Computed values

* (11-20) ordered Rb0.5K1.5NaAs surface (space group P3m1, no. 156), 5.3 Å thick layer: HLE16 theoretical direct band gap 0.594 eV
* monoclinic CsSnCl$_{3}$ (space group P2$_{1}$/c), (001) surface, 23.0 Å thick layer: mBEEF theoretical direct band gap 3.046 eV [lab value: CsSnCl3 (P21/c): optical gap = 3.33 eV (at room temperature, by UV-visible absorption spectroscopy, on a powder)]
* In$_{3}$Al$_{2}$Sb$_{5}$ (space group Imm2), (100) surface, 9.0 Å thick layer: HSE06 theoretical direct band gap 1.313 eV
* RbSnCl$_{3}$ (space group P2$_{1}$/m), (100) surface, 10.9 Å thick layer: PBEsol+D3(BJ) theoretical direct band gap 3.420 eV
* Ba$_{2}$H$_{3}$I (space group P-3m1), (11-20) surface, 8.9 Å thick layer: LDA theoretical direct band gap 2.781 eV
* CaZnAs (space group C2/m), (010) surface, 4.2 Å thick layer: HSE06 theoretical direct band gap 1.167 eV
* ScSe$_{2}$ (space group C2/m): r2SCAN theoretical direct band gap 1.065 eV
* La$_{2}$SnI$_{2}$ (space group P-3m1), sheet, 2 ML: HSEsol theoretical direct band gap 0.694 eV